We ran DFT-PBEsol on Zn2SnSiO6 (space group R3) and found that its atomic volume is 9.8 A^3/atom.

When MgVRh4Ga2 (space group P4/mmm, No. 123) is calculated with DFT (LDA), the net magnetic moment μ is 0.07 Bohr magnetons per atom.

We ran DFT-PBEsol on MgY2Ag (space group P4mm, No. 99) and found that its average DOS within approximately ±0.2 eV of the Fermi level is 1.256 states/eV per atom, its mean Fermi velocity ⟨vF⟩ is 2.457 10⁵ m/s and its total-energy difference E − E_P4/mmm is 79.66 meV/atom.

When Ag2InSn (space group P21/m, No. 11) is calculated with DFT-HSE06 (remark: doubtful: it relaxed to a cell whose proportions differ from the given one's by over 8%), the calculated bandgap energy is 0.00 eV.

We ran MACE-MPA-0 (machine-learned potential) on NbNi3 (space group P21/m) (remark: without LO-TO splitting) and found that its highest phonon wavenumber at q = 0 (without LO–TO splitting) is 249 1/cm.

When potassium peroxide (space group Cmce, No. 64) ([100] axis strained uniaxially by +1.5%) is calculated with DFT-PBEsol, the atomic volume is 18.7 A^3/atom. When unstrained KO (Cmce) is measured, the volume is 19.10 Å³/atom (diffraction).

We ran DFT-PBEsol on VPt4Ge3 (space group I4/mmm, No. 139) (at the lattice parameters of VRu4Ge3) and found that its average DOS within approximately ±0.2 eV of the Fermi level is 0.673 states/eV per atom, its spin polarization near the Fermi level is 48.49 %, its largest single-site spin moment (m_max) is 1.487 μ_B, its MAE density (easy axis if positive) is 0.392 MJ/m³ and its orbital magnetic moment of the most magnetic element is 0.040 μ_B.

We ran DFT-PBEsol on MnAu4CuGa2 (space group P4/mmm) (remark: not the ground state) and found that its ρ_calc is 14.03 g/cc, its average distance from each atom to its closest neighbor is 2.724 angstrom, its lattice parameter a is 4.596 angstrom and its mean distance between the gold site and the 8 closest atoms is 2.725 angstrom.

When CaAgAs2 (space group P4/nmm, No. 129) is calculated with DFT-PBEsol, the atomic volume is 20.5 A^3/atom.

When Fe3Pd4 (space group R3, No. 146) is calculated with DFT-r2SCAN, the calculated bandgap energy is 0.00 eV.

When Ba2CdSeO6 (space group Fm-3m, No. 225) (at the lattice parameters of Ba2MgSeO6) is calculated with GW (G0W0@r2SCAN), the photon energy at which the absorption coefficient reaches 10 μm⁻¹ is 5.268 eV, the 589 nm reflectivity is 12.00 %, the refractive index n (λ = 589 nm) is 2.060, the 589 nm extinction coefficient is 0.000, the refractive index n (λ = 193 nm) is 2.182 and the 193 nm extinction coefficient is 0.136.

We ran BEEF-vdW on Y2Ni4AlSi3 (space group P-4m2, No. 115) and found that its E_form is -0.80 eV atom⁻¹.

When Hg3Zn5S5Se3 (space group P3m1, No. 156) (biaxially strained by +1% in the (0001) plane) is calculated with DFT-PBEsol, the atomic volume is 22.9 A^3/atom.

When oxygen (space group P42/mnm, No. 136) (pressure: 1.5 GPa) is calculated with PBEsol+D3, the largest single-site spin moment (m_max) is 0.624 μ_B.

We ran DFT-r2SCAN on CdLa2MnO6 (space group R-3) and found that its atomic volume is 12.9 A^3/atom.

We ran MACE-MPA-0 (machine-learned potential) on Ta2Cr (space group I4/mmm) and found that its bulk modulus is 245 GPa.